Computed values

According to revTPSS, ScB5N6 (P-62m) (on the lattice of AlB5N6) has a calculated band gap Eg of 2.04 eV. According to HSE06@PBE, defect chalcopyrite CdGa2Te4 ((100) plane strained biaxially by +2%) has a calculated band gap Eg of 1.71 eV. According to GW (G₀W₀@PBE), MgZn3O4 (Pm, No. 6) (external pressure of 6 GPa) has a calculated band gap Eg of 2.62 eV. In experiments on MgZn3O4 (alloy, P63mc), the band gap is 3.83 eV (film, optical absorption). At the PBE level, TiGeSe4 (P2/m, No. 10) shows a calculated band gap Eg of 0.00 eV. At the HSE06@PBE level, InPO4 (P3_121, No. 152) shows a calculated band gap Eg of 5.05 eV. Experimentally, InPO4 (orthorhombic, Cmcm) has a band gap of 4.5 eV. At the r2SCAN+rVV10 level, Sb2SeTe2 (R3m, No. 160) (+1.6% biaxial strain parallel to (0001), zero out-of-plane strain) shows a calculated band gap Eg of 0.26 eV. When unstrained Sb2SeTe2 (alloy, R-3m) is measured, the band gap is 0.38 eV (4.2 K, infrared transmission). According to PBEsol, LaNiIn2 (Cmmm, No. 65) (+0.75% shear deformation between [001] and [100]) has a calculated band gap Eg of 0.00 eV. According to LDA, InGaP2 (P3m1) (-1.6% biaxial strain in the (0001) plane) has a calculated band gap Eg of 0.38 eV. Experiment gives InGaP2 (phase not stated) a band gap of 1.83 eV (p-type). According to GW (G₀W₀@PBE), MgCdZn2O4 (Amm2, No. 38) has a calculated band gap Eg of 1.67 eV. At the GW (G₀W₀@PBE) level, GeSiO4 (Cmmm, No. 65) shows a calculated band gap Eg of 5.37 eV. At the PBEsol level, RuVO4 (P2_1/c, No. 14) ((001) plane strained biaxially by -1%) shows a calculated band gap Eg of 0.00 eV. According to PBEsol+D3, Na5ClBr4 (I4/mmm) has a calculated band gap Eg of 4.39 eV. At the PBE0 level, Ag2Ga2SeS3 (P1, No. 1) ((001) plane strained biaxially by +1.2%) shows a calculated band gap Eg of 0.00 eV. According to PBE, ZrNb3C4 (R-3m, No. 166) ((0001) plane strained biaxially by +1.5%) has a calculated band gap Eg of 0.00 eV. At the AM05 level, BaTiTe3 (P6_3/mmc, No. 194) shows a calculated band gap Eg of 0.00 eV. At the GW (G₀W₀@PBE) level, CsPbI3 (P4/mbm, No. 127) shows a calculated band gap Eg of 2.09 eV. According to LDA, Cu4TiS4 (I-42m, No. 121) (-4.5% biaxial strain parallel to (001), zero out-of-plane strain) has a calculated band gap Eg of 1.40 eV. At the HSE06@PBE level, WO3 (P4/nmm, No. 129) shows a calculated band gap Eg of 2.18 eV. When WO3 (P21/c) is measured, the band gap is 2.6 eV. At the PBE level, CaSO4 (F-43m, No. 216) (+2% axial strain in the [111] direction) shows a calculated band gap Eg of 4.93 eV. At the r2SCAN level, ZnNiSb2 (P-3m1, No. 164) (cell parameters taken from AuNiSb2) shows a calculated band gap Eg of 0.00 eV. According to PBEsol, rutile FeF2 (P4_2/mnm, No. 136) (cell parameters taken from MnF2) (remark: doubtful: the gap is so narrow that the bands may be crossed or inverted) has a calculated band gap Eg of 0.07 eV. According to HSE06+D3(BJ), CaCl2 (Fm-3m, No. 225) ((001) plane strained biaxially by +2%) has a calculated band gap Eg of 6.17 eV. As measured, unstrained CaCl2 (Pnnm) has a band gap of 10.5 eV (single crystal, XPS and quantum yield). According to PBEsol, Ge2BiSbTe5 (P1, No. 1) (ordering with P1 symmetry, 67% of pairs unlike) has a calculated band gap Eg of 0.00 eV. According to RPBE, LaScTiBiO6 (Pm, No. 6) (external pressure of 4 GPa) has a calculated band gap Eg of 0.00 eV.